Simulation summary

[EAM (force field)] CoAu (space group R-3m): volume = 14.2 Å3/atom
[GGA-PBE] LaGaO3 (space group Pm-3m): volume = 12.0 Å3/atom [experimental value: LaGaO3 (Pnma): volume 11.74 Å³/atom (diffraction)]
[GGA-PBEsol] CuPt-ordered InP0.5As0.5: volume = 26.8 Å3/atom
[DFT-LDA] 1T-niobium diselenide: volume = 20.2 Å3/atom [experimental value: NbSe2 (P-6m2): volume 21.56 Å³/atom (diffraction)]
[r²SCAN] Ba2LaO6Ta (space group P4/mmm, tetragonal): volume = 16.7 Å3/atom
[GGA-PBE] Pt2TaSi (space group Pmc21), -0.75% uniaxial strain along [001]: volume = 15.9 Å3/atom
[Tersoff (force field)] beta-quartz silica, ε_biax = +1.2% in the (0001) plane: volume = 14.4 Å3/atom [experimental value: unstrained SiO2 (P6222): volume 13.23 Å³/atom (diffraction)]
[GGA-PBE] N3V2Zr (space group P-3m1, trigonal): volume = 9.9 Å3/atom
[PET-MAD-S 1.6 (machine-learned potential)] MoNbSi4TiV (space group Pmm2, orthorhombic) (remark: doubtful: it relaxed to a cell whose proportions differ from the given one's by over 8%): volume = 14.6 Å3/atom
[DFT-LDA] Ge2MgO4Sn (space group I4mm, tetragonal), P = 1.5 GPa: volume = 14.4 Å3/atom
[GGA-PBE] Co2Fe2MnNi7 (space group Pmmm, orthorhombic), ε_biax = -3% in the (001) plane: volume = 10.9 Å3/atom
[GGA-PBE] zirconium monosulfide (space group P4/nmm, tetragonal): volume = 18.0 Å3/atom [experimental value: volume 19.88 Å³/atom (diffraction)]
[PET-MAD-S 1.6 (machine-learned potential)] ZnGeN2 (space group P21/c), +1% uniaxial strain along [100]: volume = 12.0 Å3/atom [experimental value: unstrained ZnGeN2 (Pna21): volume 11.40 Å³/atom (diffraction)]
[MACE-MPA-0 (machine-learned potential)] Co2NiSi6 (space group P-3m1, trigonal), P = 2 GPa: volume = 12.9 Å3/atom
[GGA-PBEsol] MoO6Re (space group P4mm, tetragonal): volume = 13.5 Å3/atom
[GGA-PBE] cotunnite-type CaH2 (space group Pnma), -2.4% biaxial strain in the (010) plane: volume = 11.5 Å3/atom [experimental value: unstrained CaH2 (Pnma): volume 12.25 Å³/atom (150 K, diffraction)]
[PET-MAD-S 1.6 (machine-learned potential)] Ca2AsCl (space group P3m1): volume = 29.9 Å3/atom
[GGA-PBE] InO6Sr2V (space group Fm-3m, cubic): volume = 13.0 Å3/atom
[PET-OMat-S (machine-learned potential)] Li2ZnTiH8 (space group P-1), -3% uniaxial strain along [001] (remark: doubtful: it relaxed to a cell whose proportions differ from the given one's by over 8%): volume = 9.3 Å3/atom
[GFN1-xTB (tight binding)] Al3As3Ga2P2 (space group Imm2, orthorhombic), ε_biax = -1% in the (100) plane: volume = 21.9 Å3/atom
[GGA-PBEsol] Mn2Ni4InGa (space group R-3m): volume = 12.4 Å3/atom
[PET-OMat-S+D3(BJ) (machine-learned potential)] ordered W0.25Mo0.75S2 (space group Pmm2, orthorhombic): volume = 17.5 Å3/atom
[PBE+D3(BJ)] Cu2O4SnZn (space group P4mm, tetragonal), P = 4 GPa: volume = 12.3 Å3/atom
[MACE-MPA-0 (machine-learned potential)] BiO6Sc3 (space group R3, rhombohedral): volume = 13.1 Å3/atom